Calculated properties

[r²SCAN] cubic YScAl₄ (111) surface [F4̄3m, cubic], Sc termination above Al: work function = 3.67 eV
[r²SCAN] orthorhombic Rh₃Si₄ (011) surface [Pnma, orthorhombic], Si termination above RhSi: work function = 4.75 eV
[r²SCAN] AgIrSbO6 [P-31c], (0001) surface, ending in half a plane of Ag over 3 O: work function = 6.11 eV
[r²SCAN] omega-FeCu₂Al₇ (001) surface, 4 Al termination above Al: work function = 4.03 eV
[r²SCAN] tetragonal Mn₅SiB₂ (001) surface [I4/mcm, tetragonal], 2 Mn termination above MnB₂: work function = 3.50 eV
[r2SCAN+rVV10] HgGeS [Pmmn], (001) surface, ending in GeS over GeS: work function = 4.25 eV
[r²SCAN] C14 WBe₂ (0001) surface, 3 Be termination above W: work function = 4.90 eV
[r²SCAN] tetragonal ordered RhIn₀.₇₅Ga₀.₂₅ (001) surface [P4/mmm, tetragonal], half a layer of In termination above Rh and Ga: work function = 3.93 eV
[r²SCAN] cubic Sc₆Al₂N (110) surface [Fm3̄m, cubic], half a layer of Sc termination above Sc₂Al₂N: work function = 3.38 eV
[r²SCAN] Ba3Al5 [P63/mmc], (10-11) surface, ending in Ba over Al: work function = 2.62 eV
[r²SCAN] YSc2Mg6 [P6/mmm], (0001) surface, ending in 6 Mg over YSc2: work function = 3.81 eV
[r2SCAN+U] delafossite palladium cobaltate (0001) surface [R3̄m, rhombohedral], Pd termination above O: work function = 4.40 eV [lab value: work function = 7.8 eV (single crystal, (0001) face, scanning tunnelling microscopy)]